Compound & Symmetry & Case & lab value & Functional & Remark & Result \\
\hline
BeGeP$_{2}$ & P3m1, trigonal & - & - & PBEsol & - & ΔE$_{f}$ -0.20 eV atom⁻¹ \\
InGaSe2 & - & sheet & - & PBEsol & - & unit cell dimension a 3.862 Å; average nearest-neighbor distance ⟨d$_{NN}$⟩ 2.554 Å; vertical height h between the lowest and highest atoms 5.093 Å; min. Ga–1NN distance 2.499 Å; largest Ga–ligand distance in the first coordination shell 2.606 Å \\
GaAlS$_{3}$ & R$\bar{3}$c, rhombohedral & - & - & MACE-MPA-0 (machine-learned potential) & - & Voigt–Reuss–Hill shear modulus 30.22 GPa; E$_{Hill}$ 79.58 GPa; single-crystal elastic constant C11 141.8 GPa; single-crystal elastic constant C12 73.55 GPa; single-crystal elastic constant C13 35.45 GPa; single-crystal elastic constant C33 100.7 GPa \\
Ni$_{3}$Pt & Pm$\bar{3}$m, cubic & on the lattice of Ni3Fe & - & revTPSS & - & density of electronic states g(E) within roughly 0.2 eV on either side of the Fermi level 1.416 states/eV per atom; spin polarization ratio near the Fermi energy -56.56 %; maximum atom-resolved spin moment 0.609 μ_B \\
Si$_{5}$C$_{3}$Ge$_{2}$ & I$\bar{4}$m2, tetragonal & +2.4% uniaxial strain along [001] & - & PBEsol & - & mean lateral strain ε$_{lat}$ -0.888 % \\
PtHgSeTe & P4/mmm & - & - & optB88-vdW & - & ΔE$_{f}$ 0.04 eV atom⁻¹ \\
SnGe & Pmna, orthorhombic & +1% biaxial strain in the (001) plane & - & GFN1-xTB (tight binding) & - & volume per atom 28.5 Å³ per atom \\
Ga$_{4}$SeS$_{3}$ & Pm, monoclinic & - & - & PBEsol & - & directionally averaged hole effective mass (harmonic mean) 0.541 m_e; Voigt–Reuss–Hill shear modulus 12.36 GPa; E$_{Hill}$ 31.33 GPa; Poisson's ratio ν$_{H}$ in the Hill approximation 0.267; polycrystalline longitudinal sound velocity 3.068 km s⁻¹ \\
CaIn$_{2}$Sn & P4/mmm, tetragonal & - & - & r2SCAN & - & volume per atom 26.2 Å³ per atom \\
TiVSi4 & Amm2 & -3% uniaxial strain along [001] & - & PBE & - & density of electronic states g(E) within roughly 0.2 eV on either side of the Fermi level 0.518 states/eV per atom; E$_{strain}$ 6.200 meV atom⁻¹; longitudinal stress in uniaxial tension (+) or compression (−) -4.967 GPa \\
GaAlNSb & P-6m2 & - & - & r2SCAN & - & density of electronic states g(E) within roughly 0.2 eV on either side of the Fermi level 0.411 states/eV per atom; mean magnitude of the group velocity on the Fermi surface 3.779 10⁵ m/s \\
Pt$_{4}$InGa & P$\bar{6}$m2, hexagonal & - & - & MACE-MPA-0 (machine-learned potential) & - & B$_{0}$ 188 GPa \\
Sn$_{3}$PtS$_{8}$ & P$\bar{3}$m1, trigonal & on the lattice of Sn3PtSe8 & - & rVV10 & - & directionally averaged hole effective mass (harmonic mean) 1.489 m_e; Voigt–Reuss–Hill shear modulus 11.56 GPa; E$_{Hill}$ 25.67 GPa; single-crystal elastic constant C11 78.15 GPa; single-crystal elastic constant C12 13.26 GPa \\
Ge$_{2}$BiGaSe$_{5}$ & P3m1, trigonal & - & - & LDA & without LO-TO splitting & maximum zone-center phonon frequency (no LO-TO splitting) 212 cm^-1 \\
MgMnO2 & Cm & - & - & rigid-ion Morse (force field) & doubtful: it relaxed to a cell whose proportions differ from the given one's by over 8% & volume per atom 13.0 Å³ per atom \\
CaZrRh$_{2}$In$_{10}$ & Pmmm, orthorhombic & -3.6% uniaxial strain along [001] & - & PBEsol & - & density of electronic states g(E) within roughly 0.4 eV on either side of the Fermi level 0.411 states/eV per atom \\
Ni3Pd & Fm-3m & - & - & MACE-MPA-0 (machine-learned potential) & doubtful: the cell is unstable against strain in DFT & single-crystal elastic constant C11 148.5 GPa; single-crystal elastic constant C12 191.2 GPa; single-crystal elastic constant C44 113.2 GPa \\
GaAlSb$_{2}$ & P$\bar{4}$m2, tetragonal & -3% biaxial strain in the (001) plane, other dimensions held & - & PET-OMAD-S (machine-learned potential) & without LO-TO splitting & maximum zone-center phonon frequency (no LO-TO splitting) 347 cm^-1 \\
GaAlO$_{3}$ & R32, rhombohedral & - & GaAlO3 (alloy, R-3c): band gap 6.45 eV (film, XPS energy-loss onset) & PBEsol0 & - & computed lowest direct bandgap 6.731 eV \\
Sn3S5Se & P3m1 & - & - & PET-OMAD-S+D3(BJ) (machine-learned potential) & - & ΔE$_{f}$ -0.55 eV atom⁻¹ \\
MgZn$_{5}$O$_{6}$ & P3m1, trigonal & -2% biaxial strain in the (0001) plane & - & rigid-ion Morse (force field) & - & volume per atom 11.5 Å³ per atom \\
V$_{6}$GeGa & Pm$\bar{3}$, cubic & - & - & PBEsol & - & net magnetization 0.16 μ_B/atom \\
beta-quartz GeO$_{2}$ & - & - & - & LDA & - & E − E(P3221) 102.3 meV atom⁻¹ \\
In6PAs4Sb & P3m1 & +2.4% uniaxial strain along [0001] & - & GFN1-xTB (tight binding) & - & E$_{strain}$ 2.948 meV atom⁻¹; longitudinal stress in uniaxial tension (+) or compression (−) 1.406 GPa \\
AlP & P6$_{3}$/mmc, hexagonal & - & AlP (F-43m): band gap 2.45 eV (300 K, indirect absorption edge) & B3LYP & - & computed band-gap energy 1.76 eV \\
alpha-MgSO$_{4}$ & - & - & - & HSE06@PBE & - & computed band-gap energy 7.49 eV \\
Heusler MnFe2Al & Fm-3m & +2.4% uniaxial strain along [110], other dimensions held & - & PBEsol & not the ground state; doubtful & density of electronic states g(E) within roughly 0.2 eV on either side of the Fermi level 0.471 states/eV per atom; spin polarization ratio near the Fermi energy 82.89 % \\
WTiO$_{4}$ & P2/c, monoclinic & - & - & LDA & doubtful: the average over energy may be far from the value at the Fermi level itself, and can even change the other way & density of electronic states g(E) within roughly 0.4 eV on either side of the Fermi level 0.362 states/eV per atom \\
HfZrAs$_{2}$I$_{2}$ & - & sheet & - & LDA & without LO-TO splitting & maximum zone-center phonon frequency (no LO-TO splitting) 231 cm^-1 \\
HgZnS2 & P63mc & - & - & Stillinger-Weber (force field) & - & Voigt–Reuss–Hill shear modulus 28.25 GPa; E$_{Hill}$ 76.45 GPa; single-crystal elastic constant C11 130.2 GPa; single-crystal elastic constant C12 67.43 GPa; single-crystal elastic constant C13 63.92 GPa; single-crystal elastic constant C33 130.1 GPa \\
BiFeS$_{3}$ & R3m, rhombohedral & - & - & PBEsol & - & mass density 6.061 g/cm3; average nearest-neighbor distance ⟨d$_{NN}$⟩ 2.324 Å; unit cell dimension a 6.481 Å; lattice parameter c 8.155 Å; mean S-site bond distance (CN = 2) 2.324 Å \\
Ga$_{2}$SeS & R3m, rhombohedral & - & - & PBE+D3 & - & computed lowest direct bandgap 1.085 eV \\